Calculated properties

With MACE-MPA-0 (machine-learned potential), we obtain for Cs4RbCuO2Se [P4/mmm] a mean atomic volume of 36 Å^3/atom.
Calculations on HfTaNbAu [I4/mmm] with r²SCAN yield a mean atomic volume of 19 Å^3/atom.
Calculations on NbVAu2 [P4/mmm] (-1.5% (110) biaxial strain) with optPBE-vdW yield a mean atomic volume of 17 Å^3/atom.
With GAM, we obtain for BaTiN2 [P4/nmm] a mean atomic volume of 17 Å^3/atom.
With r²SCAN, we obtain for Y2IrGa3 [Cm] a mean atomic volume of 20 Å^3/atom.
In the lab, Ge (Fd-3m) shows a volume of 22.63 Å³/atom (diffraction). Calculations on lonsdaleite germanium with GFN1-xTB (tight binding) yield a mean atomic volume of 24 Å^3/atom.
With optB86b-vdW, we obtain for Ag4RhNi [I422] a mean atomic volume of 16 Å^3/atom.
Calculations on Zn2TiGeO6 [R3] with SevenNet-l3i5 (machine-learned potential) yield a mean atomic volume of 10 Å^3/atom.